Compound	Symmetry	Case	Method	Remark	Result	lab value
trigonal Li<sub>14</sub>MnCuO<sub>9</sub>	No. 143	-	PBEsol+DMFT	-	long-time d-shell moment in the paramagnet (maximum over sites) 4.665 μB; largest instantaneous d-shell moment m<sub>inst</sub> 4.698 μB	-
hexagonal Y<sub>2</sub>AsSb	No. 194	-	r²SCAN	-	cell length a 4.232 Å; length of lattice vector c 14.20 Å; density ρ 5.647 g/cm^3; avg. NN distance r<sub>NN</sub> 2.978 Å; shortest interatomic contact 2.934 Å	-
NiAs-type AlP	-	-	r2SCAN+D4	-	density of states within about 0.4 eV of the Fermi energy 0.154 states/eV per atom	-
trigonal Li<sub>2</sub>HfBr<sub>6</sub>	No. 162	sheet, 1 layer	HSE06+D3	-	electron affinity 3.55 eV	-
tetragonal Ba<sub>2</sub>Y<sub>2</sub>Bi<sub>2</sub>S	No. 139	-	r²SCAN	-	cell length a 5.222 Å; length of lattice vector c 17.95 Å; density ρ 6.123 g/cm^3; avg. NN distance r<sub>NN</sub> 2.982 Å; shortest interatomic contact 2.611 Å	-
Pb7SnS4Se4	P2/m	neutral Se-on-S antisite (site 2 of 3), 32-atom cell, from the pure elements	LDA	doubtful: it includes the strain energy of another functional's geometry	formation energy E<sub>f</sub> -0.01 eV	-
tetragonal Mn<sub>3</sub>Ni	No. 139	magnesium-on-manganese substitution (Mg<sub>Mn</sub>) (site 1 of 2), 1 in 24	PBEsol	doubtful	cell length a 3.509 Å; length of lattice vector c 6.964 Å; average distance from the impurity site to the 12 nearest atoms 2.550 Å; volume change per atom 1.787 %	-
WMoSi2	P4mm	neutral W-on-Si antisite (next to 2 Mo, 8 Si and 4 W), 32-atom cell	PBEsol	-	density of states within about 0.4 eV of the Fermi energy 0.380 states/eV per atom	-
tetragonal LaPtAlSi<sub>2</sub>	No. 107	-	PET-OMAD-S (machine-learned potential)	-	arithmetic mean of the Voigt and Reuss shear moduli 39.89 GPa; isotropic Young's modulus in the Voigt–Reuss–Hill (VRH) scheme 106.4 GPa; elastic stiffness coefficient c<sub>11</sub> 148.8 GPa; elastic stiffness coefficient c<sub>12</sub> 84.60 GPa; elastic stiffness coefficient c<sub>13</sub> 84.95 GPa; elastic stiffness coefficient c<sub>33</sub> 156.5 GPa	-
SiGeC4N8	P-43m	-	GW (G0W0 from r2SCAN)	doubtful: the step to a band edge, which was taken from another method's bands, may not hold here	calculated band gap E<sub>g</sub> 6.73 eV	-
tetragonal VIr<sub>2</sub>(001) surface	No. 141	17.3 Å film	v2-sregTM	doubtful	workfunction 5.17 eV	-
Ti2Ta2NbRu5	P4/mmm	-	r2SCAN+SOC	-	density of states within about 0.2 eV of the Fermi energy 0.479 states/eV per atom	-
hexagonal Ni<sub>2</sub>Ge	No. 194	zinc-on-germanium substitution (Zn<sub>Ge</sub>), 1 in 12	PBEsol	-	density of states within about 0.4 eV of the Fermi energy 0.572 states/eV per atom	-
HgO	P3221	Be substituting for Hg, 8.33% Be	DD-r2SCANH	-	calculated width of the largest electronic gap close to E<sub>F</sub> 2.529 eV; calculated E<sub>gap</sub> (HOMO-LUMO) 2.529 eV	undoped HgO (Pnma): band gap = 2.19 eV (powder, photoconductivity)
triclinic Co<sub>4</sub>Pd<sub>5</sub>PtNi<sub>2</sub>	No. 1	-	HSE06	-	magnetic moment 1.03 μ_B/atom	-
tetragonal Y<sub>3</sub>TaPd<sub>12</sub>	No. 123	neutral yttrium-on-palladium antisite defect (Y<sub>Pd</sub>) (site 4 of 5), 32-atom cell	r²SCAN	doubtful: the cell, or its vacuum, may be too small for this result	mean radial displacement of the defect's first coordination shell (positive outward) 0.092 Å	-
hexagonal Ti<sub>4</sub>C<sub>3</sub>As	No. 194	boron-on-carbon substitution (B<sub>C</sub>) (site 1 of 2), 16.7% B	PBEsol	-	density of states within about 0.4 eV of the Fermi energy 0.378 states/eV per atom	-
orthorhombic Mg<sub>5</sub>Zr<sub>2</sub>Ta<sub>2</sub>	No. 71	-	PBEsol	-	formation energy per atom 0.12 eV/atom	-
BGO (Bi<sub>4</sub>Ge<sub>3</sub>O<sub>12</sub>)	-	silicon-on-bismuth substitution (Si<sub>Bi</sub>), 1 in 8	r2SCAN+D3(BJ)-ATM	-	substitution energy -0.68 eV	-
tetragonal Pd<sub>7</sub>Au<sub>6</sub>Sn<sub>3</sub>	No. 123	neutral tin-on-gold antisite defect (Sn<sub>Au</sub>) (site 3 of 3), 32-atom cell, from the pure elements	r²SCAN	-	formation energy E<sub>f</sub> 0.15 eV	-
trigonal Pt<sub>2</sub>PdSn<sub>6</sub>(10-10) surface	No. 164	11.8 Å film	PBEsol	-	surface energy σ 0.86 J m-2	-
TaSn<sub>2</sub>S<sub>4</sub>Se<sub>2</sub>	-	chlorine-on-sulfur substitution (Cl<sub>S</sub>) (next to 3 Sn) in a sheet, 1 in 12	HSE06	doubtful: it includes the strain energy of another functional's geometry	substitution energy -0.45 eV	-
trigonal W<sub>3</sub>MoSe<sub>3</sub>Te<sub>5</sub>	No. 156	vanadium-on-tungsten substitution (next to 6 Se), 1 in 9	r2SCAN0	-	calculated E<sub>gap</sub> (HOMO-LUMO) 0.000 eV	-
orthorhombic BaNb<sub>2</sub>O<sub>6</sub>(100) surface	No. 55	12.1 Å film	r²SCAN	-	electron affinity 3.42 eV	-
tetragonal Hf<sub>2</sub>Nb<sub>2</sub>CN<sub>3</sub>	No. 123	neutral hafnium-site vacancy (V<sub>Hf</sub>) (next to 2 C and 4 N), 32-atom cell, from the pure elements	r²SCAN	doubtful	formation energy E<sub>f</sub> 2.92 eV	-
MnAl6	Cmcm	-	PBEsol+DMFT	-	long-time d-shell moment in the paramagnet (maximum over sites) 0.242 μB; largest instantaneous d-shell moment m<sub>inst</sub> 1.886 μB; quasiparticle mass enhancement 1/Z 1.208	-
CaAuAs	P-6m2	(11-20) surface, 19.5 Å film	PBEsol	-	density of states within about 0.2 eV of the Fermi energy 0.282 states/eV per atom	-
Ga6AlAs7	I-4m2	Hg substituting for Ga (site 3 of 3), 8.33% Hg	PBEsol	-	calculated width of the largest electronic gap close to E<sub>F</sub> 0.278 eV; calculated E<sub>gap</sub> (HOMO-LUMO) 0.000 eV	-
WMo<sub>2</sub>Se<sub>3</sub>Te<sub>3</sub>	-	neutral selenium-on-tellurium antisite defect (Se<sub>Te</sub>) (next to 2 Mo and 1 W) in a sheet, 27-atom cell	HSE06	-	calculated width of the largest electronic gap close to E<sub>F</sub> 1.759 eV; calculated E<sub>gap</sub> (HOMO-LUMO) 1.759 eV	-
monoclinic Bi<sub>4</sub>SiGeO<sub>10</sub>	No. 8	-	r²SCAN	-	formation energy per atom -1.79 eV/atom	-
hcp Ag	-	substitutional palladium dopant (Pd<sub>Ag</sub>), 1 in 36	AM05	-	density of states within about 0.4 eV of the Fermi energy 0.304 states/eV per atom	-
orthorhombic LaRu<sub>2</sub>B<sub>2</sub>	No. 70	-	vdW-DF2	-	density of states within about 0.2 eV of the Fermi energy 0.435 states/eV per atom	-